DFT results

iron(II) oxide in #225, +3% axial strain in the [111] direction by r2SCAN => density of states within about 0.2 eV of the Fermi level 0.602 states/eV per atom, mean Fermi velocity 3.133 10⁵ m/s, spin polarisation near the Fermi level -99.97 %, largest spin moment on one atom 3.676 μB; vs experiment: FeO (Fm-3m): ordered moment 4.03 μB (for Fe, for the composition Fe₀.₉₉O, at 8 K, by neutron diffraction, on a powder)